Computed values

Crystal  Space group  Case  observed  Method  Remark  Cell volume per atom [Å^3/atom]
NiAu3  I4/mmm  -  -  r2SCAN  -  16
CoAg6Al  P4/mmm  +1.5% biaxial strain in the (001) plane  -  MACE-MPA-0 (machine-learned potential)  -  17
In2AlS4  I-4  -  -  r2SCAN  -  26
AlCuAg2  P4/mmm, tetragonal  -  -  SCAN+rVV10  -  15
tetragonal TiCaO3  -  -  volume = 11.76 Å³/atom (298 K, diffraction)  rigid-ion Morse (force field)  -  11
Cu4RuTa  F-43m, cubic  -  -  MS-B86bl  -  12
C6I2N4Te2  P21/c  at 6 GPa  -  rVV10  -  15
Pt4Hf2Mg2SbAs3  C2, monoclinic  -  -  SevenNet-l3i5 (machine-learned potential)  -  20
SnBaK2I6  R3, rhombohedral  pressure: 2 GPa  -  PBEsol  -  41
La2Cs2SSe3  P3m1, trigonal  -  -  HSE06  -  35
In6NSb2PAs2  Cm  +2.4% biaxial strain in the (001) plane  -  HSE06  -  28
BeCu2GeS4  I-4  -1% biaxial strain in the (001) plane  -  HSE06  -  17
Pt4Rh5  I4/mmm, tetragonal  +1.5% [110] uniaxial strain  -  r2SCAN  -  15
rock-salt CaS  Fm-3m  -  volume = 23.03 Å³/atom (diffraction)  PBEsol  -  22
CoPt6In  P4/mmm  -  -  PET-OMat-S (machine-learned potential)  not the ground state  16
Sn3Cd4S7  Imm2, orthorhombic  -  -  PBEsol  -  21
rutile HfO2  P42/mnm  -  HfO2 (P21/c): volume = 11.53 Å³/atom (diffraction)  PET-OMat-S+D3(BJ) (machine-learned potential)  -  13
VZr2S2Se4  P3m1, trigonal  -  -  rVV10  -  23
Sn2Hg2AsSb3  P1, triclinic  -  -  r2SCAN  -  33
Sc4SbS2  Cmcm, orthorhombic  -  -  HISS  -  20
ZnGeN2  R3m, rhombohedral  -  ZnGeN2 (Pna21): volume = 11.40 Å³/atom (diffraction)  r2SCAN  -  12
B2 IrAl  Pm-3m  -  -  HSE06  -  13
Sr6N2BiP  Fm-3m  -  -  PBEsol  -  27
FeBeSi  I4mm, tetragonal  -  -  PBEsol  -  10
Al5GaAs6  Pmm2, orthorhombic  biaxially strained by +1.2% in the (001) plane  -  LDA  -  23
CdGe2O5  P-1, triclinic  -  -  MACE-MPA-0+D3(BJ) (machine-learned potential)  -  11
Ni3Co2Si10  Immm, orthorhombic  biaxially strained by +1.2% in the (001) plane  -  GFN1-xTB (tight binding)  -  14
Cr8Ta  I4/mmm, tetragonal  -  -  PBEsol  -  12
Sc2CaO4  Pnma, orthorhombic  +3% [010] uniaxial strain  unstrained Sc2CaO4 (Pnma): volume = 12.20 Å³/atom (diffraction)  PBEsol  -  12
Bi2Ba2O5  P21/c, monoclinic  -  -  r2SCAN  -  19
TaSc2C2  C2/c, monoclinic  biaxially strained by -3% in the (001) plane  -  PBEsol  -  14
H-type La2Si2O7  P-1  -1.6% uniaxial strain along [010]  unstrained La2Si2O7 (P-1): volume = 13.17 Å³/atom (diffraction)  r2SCAN  -  13